The (100) facet of GeNiPd (P4/nmm) (t_film = 5.5 Å) was studied in PBE, where its mean distance to the closest neighbouring atom equals 2.410 Å, its distance between the top and bottom atomic planes of the slab equals 3.737 Å and its shortest interatomic distance equals 2.353 Å.
behierite (BO₄Ta) was studied in PET-OMAD-S (machine-learned potential), where its average volume per atom equals 9 Å3/atom. As measured, it has a volume of 8.82 Å³/atom (diffraction).
Within HSEsol, a freestanding sheet of germanium selenide (GeSe) is found to have an electron affinity χ of 3.3 eV.
The (111) surface of cubic Ag2O (Pn-3m) (8.2 Å film) was studied in PBEsol, where its surface energy σ equals 0.6 J m-2.
Within GFN1-xTB (tight binding), substitutional gallium on the germanium site (site 5 of 9) in ordered Sn₀.₁Ge₀.₉ (Cm) (sublattice concentration 1/27) is found to have a DOS within ~0.4 eV of EF of 0.134 states/eV per atom.
Within PBEsol, the (0001) facet of AlCoO₃ (R-3) (t_film = 8.6 Å) is found to have an ionisation energy of 6.8 eV.
Within MACE-MPA-0 (machine-learned potential), substitutional lanthanum on the barium site (site 1 of 2) in BaNbO₃ (P6₃/mmc) (sublattice concentration 1/6) is found to have a substitution energy of -0.1 eV.
Within LDA, TiMoS4 (Cm) is found to have a DOS within ~0.2 eV of EF of 0.587 states/eV per atom.
Within HSEsol, a freestanding sheet of STeW (R3m) (N = 2 layers) (remark: doubtful) is found to have an electron affinity χ of 5.5 eV.
Within PBE+D3(BJ), a sheet of SbBr3 (R-3) (1 layer) is found to have a computed minimum vertical band gap of 2.687 eV.
Within HSE06@PBE, the (10-10) facet of wurtzite indium phosphide (P6₃mc) (t_film = 10.9 Å) is found to have an ionisation energy of 5.6 eV. Experiment gives InP (F-43m) an ionisation energy of 5.7 eV (sum of gap and electron affinity).
Within PBE+D3(BJ), a freestanding sheet of ordered InSe₀.₅S₀.₅ (P3m1) (N = 2 layers) is found to have an ionisation energy of 5.7 eV.
The (100) surface of monoclinic GaAlO3 (C2/m) (11.5 Å film) was studied in RPBE (remark: doubtful: it includes the strain energy of another functional's geometry), where its surface energy σ equals 0.6 J m-2.
Within PBE, Be3FeCoZn3 (P-4m2) is found to have a magnetization M of 0.3 μB per atom.
The (100) facet of LaSbTe (P4/nmm) (t_film = 8.7 Å) was studied in LDA, where its ionisation energy equals 4.5 eV.
Within PBE, PtAs2 (Pa-3) is found to have a K0 of 135 GPa. As measured, it has a bulk modulus of 224 GPa (cubic pyrite, powder, synchrotron X-ray diffraction in diamond anvil cell).